Computed values

Co3Mn2Si (space group P63/mmc, #194)
functional: MACE-MPA-0 (machine-learned potential)
bulk modulus: 152 GPa

FeRhNi4 (space group Amm2)
functional: PET-OMat-S (machine-learned potential)
bulk modulus: 171 GPa

KNbSe2 (space group P63/mmc)
functional: SG4
bulk modulus: 64 GPa

In9GdCa2 (space group I4/mmm, #139)
functional: SevenNet-l3i5 (machine-learned potential)
bulk modulus: 39 GPa

MoCr4Hf2Ta (space group Pmmm, #47), on the lattice of TaNb2Cr4Mo
functional: r2SCAN
bulk modulus: 224 GPa

FeHfSr2O6 (space group Fm-3m, #225)
functional: PBEsol
bulk modulus: 188 GPa

Zr3TiC2In2 (space group P3m1, #156)
functional: r2SCAN
bulk modulus: 127 GPa

Ni12Pd3Mn (space group P4/mmm, #123)
functional: PBEsol
bulk modulus: 209 GPa

V2HfC2 (space group Immm, #71)
functional: PET-MAD-S 1.6 (machine-learned potential)
bulk modulus: 177 GPa

Cu3MoSe4 (space group P-43m, #215)
functional: r2SCAN
bulk modulus: 36 GPa

BiPbPO6 (space group P312, #149)
functional: PBEsol
bulk modulus: 109 GPa

AgPd2Sr2 (space group Immm, #71)
functional: PBEsol
bulk modulus: 63 GPa

TiNb2HfO8 (space group P2/m, #10)
functional: MACE-MPA-0 (machine-learned potential)
bulk modulus: 202 GPa

CoTi (space group Pnma, #62)
functional: MACE-MPA-0 (machine-learned potential)
bulk modulus: 135 GPa
measured: CoTi (Pm-3m): bulk modulus = 154 GPa

VWO4 (space group I41md, #109)
functional: MACE-MPA-0 (machine-learned potential)
remark: doubtful: it relaxed to a cell whose proportions differ from the given one's by over 8%
bulk modulus: 175 GPa

PdZr (space group P4/nmm, #129), on the lattice of NbPd
functional: r2SCAN
bulk modulus: 211 GPa